First-principles data

Ra$_2$MgTeO$_6$ in Fm$\bar{3}$m by HSE -> calculated least direct gap 3.57 eV, calculated band gap with spin-orbit coupling 3.56 eV, calculated least direct gap with spin-orbit coupling 3.56 eV
TlNb(AsO$_4$)$_2$ in P$\bar{3}$m1 by r2SCAN + SOC -> r2SCAN gap with the coupling 3.00 eV
6H-Ba$_3$CoSb$_2$O$_9$ by r2SCAN+U -> mean Bader basin volume (Ba) 22.7 Å³, mean Bader basin volume (Co) 9.0 Å³, mean Bader basin volume (Sb) 8.9 Å³, mean Bader basin volume (O) 13.5 Å³
K$_2$AgGeCl$_5$ in Cmc2$_1$ by r2SCAN+rVV10 -> volume 26.8 Å³ per atom
TlH$_2$I in Pmmn by r2SCAN+rVV10 -> electron mass (along b) 0.27 m_e, electron mass (along a) 0.35 m_e, electron mass (along c) 3.5 m_e
Ba$_2$FeScO$_5$ in P2$_1$/m by r2SCAN+U -> distance to the next valence band of its spin 0.05 eV
Rh3Ir4 in I4/mmm by r²SCAN -> states at Fermi level with spin-orbit coupling 0.94 per eV per atom, cohesive energy with spin-orbit coupling 5.93 eV/atom
CrRh$_6$Cu in P4/mmm by r²SCAN -> shear modulus 125 GPa, Young's modulus 320 GPa, Poisson ratio 0.28, density 11.4 g/cm³, hydrostatic bulk modulus 241 GPa, universal anisotropy index 0.54
Ta$_6$MnAl in Pm$\bar{3}$ by r²SCAN -> reflectance (450 nm) 58 %, reflectance (550 nm) 64 %, reflectance (633 nm) 65 %, reflectance (650 nm) 65 %
NaZnFe$_2$(PO$_4$)$_3$ in P2$_1$2$_1$2$_1$ by r2SCAN+U shifted to the HSE06 gap -> refractive index at long wavelengths 1.72, electronic permittivity 2.97, refractive index at 589 nm 1.76, birefringence at long wavelengths 0.020, birefringence at 589 nm 0.023, Abbe number 25
ScIrGe in Pnma by r²SCAN -> electrons per atom (filled shells, Ge 4p) 3.1, band centre from the Fermi level (filled shells, Ge 4p) -3.93 eV
ordered Hf$_{0.5}$Ti$_{0.5}$O$_2$ in I4$_1$md by r²SCAN -> hole mass (in the ab plane) 1.8 m_e, hole mass (along c) 2.6 m_e
KAs in P2$_1$2$_1$2$_1$ by r2SCAN+rVV10 -> volume 30.5 Å³ per atom; vs experiment: volume = 34.11 Å³/atom (diffraction)
K$_3$Tl$_4$I$_8$ in C2/m by r2SCAN+rVV10 -> mean Bader basin volume (K) 22.7 Å³, mean Bader basin volume (Tl) 32.4 Å³, mean Bader basin volume (I) 54.9 Å³
Au$_4$ZnIn in Imma by r²SCAN -> electrons per atom (filled shells, Au 5d) 9.7, band centre from the Fermi level (filled shells, Au 5d) -4.65 eV, electrons per atom (filled shells, Zn 3d) 10, band centre from the Fermi level (filled shells, Zn 3d) -7.61 eV, electrons per atom (filled shells, In 5s) 1.3, band centre from the Fermi level (filled shells, In 5s) -5.88 eV
LaMg$_2$Ni$_2$ in I4/mmm by r²SCAN -> quadrupole coupling size (Mg) 0.730 MHz, highest NQR line (Mg) 0.219 MHz, field gradient Vzz (Ni) -2.71 ×10²¹ V/m², field gradient's asymmetry (Ni) 0.00, quadrupole coupling size (Ni) 10.6 MHz, highest NQR line (Ni) 5.30 MHz
C18H20O4 in P-1 by r2SCAN+rVV10 -> electrons per atom (filled shells, C 2p) 2.8, band centre from the valence band top (filled shells, C 2p) -4.54 eV, electrons per atom (filled shells, H 1s) 0.7, band centre from the valence band top (filled shells, H 1s) -5.17 eV, electrons per atom (filled shells, O 2p) 4.4, band centre from the valence band top (filled shells, O 2p) -3.41 eV
La2Rh4AuSb3 in P-4m2 by r²SCAN -> states at Fermi level with spin-orbit coupling 0.48 per eV per atom
Hf3Ni2Cu3 in P-62m by r²SCAN -> states at the Fermi level 0.57 per eV per atom
monoclinic telluric acid (H$_6$TeO$_6$) by HSE -> calculated band gap 5.51 eV
YPt$_7$Sn$_2$Ge$_2$ in I4/mmm by r²SCAN -> permittivity at 633 nm (ε1) -0.72, permittivity at 633 nm (ε2) 20
TaVRu$_2$ in P4/mmm by r²SCAN -> interband ε2 (3 eV) 32, interband ε2 (5 eV) 14
LiThNS in P4/nmm by r2SCAN + SOC -> valence spin splitting 0.00 meV, valence spin splitting coefficient α 0.00 eV Å, conduction spin splitting 0.00 meV, conduction spin splitting coefficient α 0.00 eV Å
CrMn$_5$Fe$_2$ in I4/mmm by r²SCAN -> resistivity times mean free path along worst axis 26.5 ×10⁻¹⁶ Ω m², spin polarisation of current 14 %